Computed values

Formula	Symmetry	Case	Method	Remark	Result	lab value
NiSi2	Fm-3m	-1.2% uniaxial strain along [001]	LAK	-	density of states within about 0.2 eV of the Fermi energy 0.271 states/eV per atom; ⟨v_F⟩ 6.655 10⁵ m/s; energy difference ΔE with respect to the unstrained lattice 0.379 meV atom⁻¹; uniaxial stress (tension positive) -0.986 GPa	-
LuYIn4Ga2	Pmm2	+3% biaxial strain in the (001) plane	DFT-PBEsol	-	a-axis length 4.501 Å; b-axis lattice constant 4.583 Å; c-axis lattice parameter 8.702 Å; ρ_calc 7.978 g/cm³; avg. NN distance r_NN 3.103 Å; minimum first-shell distance around Y 3.083 Å	-
ZrNiCsF7	No. 63	-	PBE+U	-	net magnetization 0.2 μB per atom	-
LiIn	Fd-3m	-	PBEsol+SOC	-	formation enthalpy -0.3 eV/atom	-
HgTi2C2	No. 99	-	MACE-MPA-0 (machine-learned potential)	-	formation enthalpy 0.1 eV/atom	-
AgPd2Au	Cmmm	-	DFT (LDA)	-	mean atomic volume 15 Å³ per atom	-
Pt7GeSi	No. 156	-	MACE-MPA-0 (machine-learned potential)	without LO-TO splitting	highest phonon wavenumber at q = 0 (without LO–TO splitting) 299 cm^-1	-
NiCO3	R-3c	+0.5% biaxial strain in the (0001) plane	WC	-	net magnetization 0.0 μB per atom	-
beta-GaLiO2	-	-	DFT (LDA)	-	calculated band gap 3.2 eV	band gap 5.6 eV (powder, optical band gap)
CdS	No. 186	-	HSE06@PBE	-	calculated band gap 2.0 eV	CdS (phase not stated): band gap 2.42 eV (direct, bulk)
Sc2PbB2O7	No. 155	-	DFT (r2SCAN)	-	ρ_calc 3.541 g/cm³; avg. NN distance r_NN 1.608 Å; a-axis length 5.173 Å; c-axis lattice parameter 26.15 Å; ⟨d⟩ from the Pb site to its 6 NNs 2.589 Å	-
ordered ZnS0.5Te0.5	No. 156	-	HSE06+D3(BJ)	-	calculated E_g^dir 1.338 eV	-